Calculated properties

[GGA-PBEsol] Pt3Cd3Ga2 (Pmm2), external pressure of 4 GPa: volume = 16.1 Å³ per atom
[MACE-MPA-0 (machine-learned potential)] MgLaLuO4 (I4mm), external pressure of 3 GPa: volume = 12.5 Å³ per atom
[r2SCAN+rVV10] TlCl (thallous chloride) (Fm-3m): volume = 32.2 Å³ per atom [lab value: TlCl (Pm-3m): volume 29.68 Å³/atom (diffraction)]
[PET-OMat-S (machine-learned potential)] V3Pb (P63/mmc): volume = 16.5 Å³ per atom [lab value: V3Pb (Pm-3n): volume 15.04 Å³/atom (diffraction)]
[GGA-PBEsol] Ti2SO (Imm2), -2% uniaxial strain along [100]: volume = 12.0 Å³ per atom
[LDA] HfCrSb2 (P-3m1), +1% equibiaxial strain in (0001): volume = 21.3 Å³ per atom
[GGA-PBEsol] LaSiGeTaO8 (I-4m2), -0.75% biaxial strain in the (100) plane: volume = 12.2 Å³ per atom
[PET-OMat-S (machine-learned potential)] VSiC2 (P3m1): volume = 11.1 Å³ per atom
[GGA-PBE] K2LaLuTe4 (C2/m): volume = 37.7 Å³ per atom
[SevenNet-l3i5 (machine-learned potential)] Heusler AuCuZn2 (Fm-3m): volume = 14.8 Å³ per atom [lab value: volume 14.26 Å³/atom (diffraction)]
[LDA] MgSc2S4 (Fd-3m), started as Fd-3m: volume = 20.5 Å³ per atom [lab value: volume 21.43 Å³/atom (diffraction)]
[Stillinger-Weber (force field)] Cd4Se3Te (P3m1): volume = 29.2 Å³ per atom
[GGA-PBEsol] Ba2ZrSnO6 (P4/mmm), +1.2% equibiaxial strain in (110): volume = 14.6 Å³ per atom
[AM05] ordered Mg0.5Zn0.5 (Pm-3m), external pressure of 7.5 GPa: volume = 15.6 Å³ per atom
[LDA] tetragonal zirconium oxide sulfide (P4/nmm): volume = 13.2 Å³ per atom [lab value: ZrOS (P213): volume 15.40 Å³/atom (diffraction)]
[PET-MAD-S 1.6 (machine-learned potential)] TaTiIr4 (F-43m): volume = 15.9 Å³ per atom